{"compound": "LiTiPtAl", "space_group": "P4/nmm", "method": "PET-OMAD-S (machine-learned potential)", "V/N [Å³/atom]": 14.8}
{"compound": "tetragonal VSn", "space_group": "I4/mmm", "method": "DFT (PBEsol)", "V/N [Å³/atom]": 18.6}
{"compound": "monoclinic Hf2PtS3Se3", "space_group": "Cm", "method": "MACE-MPA-0+D3(BJ) (machine-learned potential)", "V/N [Å³/atom]": 21.7}
{"compound": "monoclinic MgAu2Zn5", "space_group": "C2/m", "method": "PET-MAD-S 1.6 (machine-learned potential)", "V/N [Å³/atom]": 16.1}
{"compound": "GaAs", "space_group": "P42/mnm", "method": "PET-OMat-S+D3(BJ) (machine-learned potential)", "V/N [Å³/atom]": 24.3, "lab value": "GaAs (F-43m): volume 22.59 Å³/atom (diffraction)"}
{"compound": "trigonal CsAlBiH", "space_group": "P3m1", "method": "DFT (PBEsol)", "V/N [Å³/atom]": 29.4}
{"compound": "tetragonal zirconium titanate (ZrTiO4)", "space_group": "I-4m2", "method": "DFT (PBEsol)", "V/N [Å³/atom]": 12.8}
{"compound": "cubic Y3ScAl4", "space_group": "Im-3m", "method": "DFT (PBEsol)", "V/N [Å³/atom]": 21.7}
{"compound": "Sc5AgS8", "space_group": "F-43m", "method": "DFT (PBEsol)", "V/N [Å³/atom]": 21.4}
{"compound": "CuInTe2", "space_group": "I-42d", "method": "DFT (PBEsol)", "V/N [Å³/atom]": 29.6, "lab value": "volume 29.33 Å³/atom (diffraction)"}
{"compound": "monoclinic Nb2W4PtAl", "space_group": "Pm", "method": "PET-OMat-S (machine-learned potential)", "V/N [Å³/atom]": 16.4}
{"compound": "Cu4BeZnGe2Se6Te2", "space_group": "Pm", "method": "r2SCAN meta-GGA", "V/N [Å³/atom]": 22.4}
{"compound": "tetragonal Rb2NaLiTe2", "space_group": "P-4m2", "method": "HSE06 hybrid DFT", "V/N [Å³/atom]": 35.3}
{"compound": "Hf2Sb", "space_group": "I4/mmm", "method": "DFT (PBEsol)", "V/N [Å³/atom]": 21.1}
{"compound": "K2TeSe3", "space_group": "P21/c", "method": "r2SCAN meta-GGA", "V/N [Å³/atom]": 36.3}
{"compound": "2H-vanadium diselenide", "space_group": "P63/mmc", "method": "r²SCAN+D3(BJ)-ATM", "V/N [Å³/atom]": 20.6}
{"compound": "orthorhombic CrMn3Ni2", "space_group": "Amm2", "method": "DFT (PBEsol)", "V/N [Å³/atom]": 10.4}
{"compound": "trigonal Pt2AuAg3", "space_group": "P-3m1", "method": "EAM (force field)", "V/N [Å³/atom]": 15.9}
{"compound": "orthorhombic HfTi3Au4", "space_group": "Fmm2", "method": "HSE06 hybrid DFT", "V/N [Å³/atom]": 17.7}
{"compound": "rhombohedral Zn3Al3Ga2", "space_group": "R-3m", "method": "WC", "V/N [Å³/atom]": 16.0}
{"compound": "orthorhombic Cs2PdSe2", "space_group": "Pbam", "method": "HISS", "V/N [Å³/atom]": 32.5}
{"compound": "cubic Ta4Pt4AlIn3", "space_group": "P-43m", "method": "r²SCAN+SOC", "V/N [Å³/atom]": 19.6}
{"compound": "monoclinic PbCd2SeTe2", "space_group": "Cm", "method": "HSE06 hybrid DFT", "V/N [Å³/atom]": 36.5}
{"compound": "triclinic CsVSSe2", "space_group": "P-1", "method": "r2SCAN meta-GGA", "V/N [Å³/atom]": 30.0}